According to PBE+D3, monoclinic MgZnCdO3 (#8) has an average electron effective mass of 0.19 m_0. At the LAK level, an ultrathin sheet of rhombohedral BaSnPCl (#160) (1 monolayer) (remark: doubtful: it includes the strain energy of another functional's geometry) shows a formation enthalpy of -1.27 eV per atom. According to r²SCAN, the (11-20) surface of trigonal Ga3P2As (#156) (slab thickness = 3.9 Å) has a CBM depth below vacuum of 3.67 eV. At the rev-vdW-DF2 level, an ultrathin sheet of monoclinic HfPtS2Se2 (#6) (2 monolayers) (remark: doubtful) shows a VBM depth below vacuum of 5.95 eV. According to HSEsol, monoclinic Al3As2PO12 (#5) (remark: doubtful: it includes the strain energy of another functional's geometry) has an AlAsO4–AlPO4 mixing energy (P3121 endmembers as reference) of 0.825 meV/atom. According to PBE, tetragonal NbAs (#109) has a V/N of 17.7 Å^3/atom. When it is measured, the volume is 17.39 Å³/atom (diffraction). According to SevenNet-l3i5 (machine-learned potential), Sn3Ge5 (P-43m) has a ΔE_mix vs. Fd-3m Ge and Fd-3m Sn of 12.53 meV/atom. According to PBE, the (11-20) surface of NiAgAl2 (R3m) (8.6 Å film) has a WF of 4.21 eV.